Cs2NaBiCl6 (space group Fm-3m), on the r2SCAN+rVV10 structure by G0W0 and the Bethe-Salpeter equation, for the lowest exciton, which may be dark or indirect (remark: estimated for the indirect exciton, with the direct one at 5.34 eV) => computed optical (excitonic) gap 5.13 eV; vs measured: optical gap 3.1 eV (powder, diffuse reflectance)
MgB$_{4}$ (magnesium tetraboride) (space group Pnma) by B3LYP => a 5.538 Å, b 4.382 Å, c 7.357 Å; vs measured: a = 5.464, b = 4.428, c = 7.472 Å (diffraction, on the paper's own axes)
delafossite palladium cobaltate by rev-vdW-DF2 => shear modulus of a randomly oriented polycrystal 88.1 GPa, E (polycrystalline average) 233 GPa, aggregate Poisson's ratio 0.319, second-order elastic constant C$_{11}$ 321 GPa, second-order elastic constant C$_{12}$ 125 GPa, second-order elastic constant C$_{13}$ 139 GPa
Pb$_{4}$Ga$_{4}$GeS$_{12}$ (space group P$\bar{4}$2$_{1}$c) by LAK => computed VBM–CBM gap 2.94 eV; vs measured: band gap 2.35 eV (tetragonal, approximate)
monoclinic germanium phosphide, geometry from r2SCAN plus rVV10 nonlocal correlation by HISS => computed VBM–CBM gap 1.35 eV; vs measured: band gap 0.9 eV
SrSn2Se4 (space group Fdd2), on the r2SCAN+rVV10 structure by G0W0 from r2SCAN (remark: it relaxed far from the starting structure) => computed VBM–CBM gap 2.22 eV
NaSb (space group P2$_{1}$/c) by BLYP => a 6.967 Å, b 6.475 Å, c 12.971 Å, lattice angle β 117.58 °; vs measured: a = 6.8, b = 6.34, c = 12.48 Å (experimental cell quoted from Crystal Structures 1, on the paper's own axes)
zinc-blende AlP (space group F-43m) by BEEF-vdW => second-order elastic constant C$_{33}$ 128 GPa, second-order elastic constant C$_{44}$ 63.3 GPa, second-order elastic constant C$_{66}$ 63.3 GPa
spinel cadmium ferrite by PBE+U => formation energy per atom -1.54 eV per atom; vs measured: formation enthalpy -1069.8 kJ/mol
CsCl-type LaAg by HSEsol => volume 27.2 Å³ per atom; vs measured: volume 26.58 Å³/atom (diffraction)
åkermanite (dicalcium magnesium disilicate) by HSE06 => a 7.834 Å, c 5.006 Å; vs measured: a = 7.835, c = 5.01 Å (akermanite, single crystal, X-ray diffraction)
demicheleite-(I) (bismuth sulfoiodide) by PBE+D3 => a 8.457 Å, b 4.158 Å, c 10.190 Å; vs measured: a = 8.513, b = 4.176, c = 10.262 Å (powder X-ray diffraction, on the paper's own axes)
α-dysprosium(III) sulfide by BLYP => formation energy per atom -2.11 eV per atom
monoclinic B2S3 (space group P21/c) by r2SCAN+rVV10 => volume 19.7 Å³ per atom; vs measured: volume 20.04 Å³/atom (diffraction)
Bi2Fe4O9 (space group Pbam) by PBE+U => volume 14.2 Å³ per atom; vs measured: volume 13.43 Å³/atom (diffraction)
fluorite-type AuGa$_{2}$ by r2SCAN+D3 => shear modulus of a randomly oriented polycrystal 19.2 GPa, E (polycrystalline average) 54.1 GPa, aggregate Poisson's ratio 0.406, second-order elastic constant C$_{11}$ 114 GPa, second-order elastic constant C$_{12}$ 87.2 GPa, second-order elastic constant C$_{13}$ 87.2 GPa